Computed values

Compound  Symmetry  Theory  Average volume per atom [Å3/atom]  experimental value
ClLaN  C2/m  r2SCAN+rVV10  22  -
lithium metaaluminate  P2/m  r2SCAN meta-GGA  8  LiAlO2 (P41212): volume = 10.52 Å³/atom (diffraction)
HfMgO₄Rb₂  P2/m  r2SCAN+rVV10  14  -
HgHfO3  R-3c  r2SCAN meta-GGA  13  -
lithium fluoride  P6₄22  HSE06 hybrid DFT  9  LiF (Fm-3m): volume = 8.17 Å³/atom (diffraction)
La₂MgO₆Ru  R-3  r2SCAN meta-GGA  12  -
SrSO₄·H₂O  P3₂  r2SCAN+rVV10  11  -
In₄Pt₅Th₂  I4/mmm  r2SCAN meta-GGA  22  -